Computed values

BaCaTi2O6 (No. 38) | r2SCAN meta-GGA | formation energy: -3.44 eV per atom
HfPd2Cu (No. 139) | r2SCAN meta-GGA | density of states within about 0.2 eV of the Fermi level: 0.364 states/eV per atom | mean Fermi velocity: 5.590 10⁵ m/s
ZrHfCrC (No. 187) | PBEsol+DMFT | largest lasting moment of a d shell in the paramagnet: 0.597 μB | largest instantaneous moment of a d shell: 2.046 μB | mass enhancement of the quasiparticles: 1.319
PbMoSe3Te (No. 6) | rev-vdW-DF2 | density of states within about 0.2 eV of the Fermi level: 0.670 states/eV per atom
Au7In2Ga2 (C2/m) | DFT (PBEsol) | formation energy: -0.15 eV per atom
CeWO4 (No. 15) | DFT (PBEsol) | lattice constant a: 6.755 Å | lattice constant b: 11.30 Å | lattice constant c: 5.073 Å | density: 8.458 g/cm³ | mean distance to the nearest neighbour: 1.979 Å | β of the conventional cell: 128.1 °
PtHgF6 (No. 148), uniaxial [0001] strain of -0.8% | HSE06 hybrid DFT | volume: 15.1 Å³ per atom
VSiP (P4/nmm) | GAM (remark: without LO-TO splitting) | highest zone-center phonon frequency: 672 cm⁻¹
CsKUBr6 (F-43m) | r2SCAN-L (remark: doubtful) | spin polarisation near the Fermi level: 100 %
NaBaVF6 (No. 149), +0.5% biaxial strain parallel to (0001) | TASK | net magnetic moment: 0.22 μB per atom
α-SrAl2O4 | r2SCAN meta-GGA | volume: 13.7 Å³ per atom [measured: volume 13.71 Å³/atom (diffraction)]
ScNbBi (No. 139), cell parameters taken from ScZrBi | DFT (PBEsol) | calculated band gap: 0.00 eV
Pt3Ni2Al (No. 65) | HSE06 hybrid DFT | calculated band gap: 0.00 eV
BaB2O4 (R3c), +1% uniaxial strain along [0001] | PET-OMat-S (machine-learned potential) | energy relative to the unstrained cell: 0.185 meV/atom | uniaxial stress, positive in tension: 0.388 GPa
CTe2 (No. 136) | LAK (remark: doubtful) | mean electron effective mass: 0.60 electron masses
La2Pd4Pt2Ga (C2/m) | DFT (PBEsol) | volume: 18.5 Å³ per atom
LaTiP2 (No. 166) | RPA@r2SCAN (remark: doubtful: it includes the strain energy of another functional's geometry) | formation energy: -1.31 eV per atom
ZrGeO4 (No. 166) | DFT (PBEsol) | volume: 10.0 Å³ per atom [measured: ZrGeO4 (I41/a): volume 10.41 Å³/atom (diffraction)]
Ba2I3Br (P-3m1) | MN12-SX | mean electron effective mass: 0.41 electron masses
Ga3PAs2 (I-4m2) | DFT (PBEsol) (remark: doubtful) | static dielectric constant: 15.2
LiY2Cu2 (No. 127), pressure: 2 GPa | r2SCAN+rVV10 (remark: doubtful) | density of states within about 0.2 eV of the Fermi level: 0.772 states/eV per atom
Ca2LaScCu2Se6 (No. 6) | DFT (PBEsol) (remark: doubtful) | hole mass (harmonic mean over directions): 0.773 m_e
CaAg2Sn2 (I4/mmm) | r2SCAN meta-GGA | density of states within about 0.2 eV of the Fermi level: 0.334 states/eV per atom
Lu3ScSb4 (Pm-3m), -3% uniaxial strain along [111] | rMS-RPBEl | calculated band gap: 0.00 eV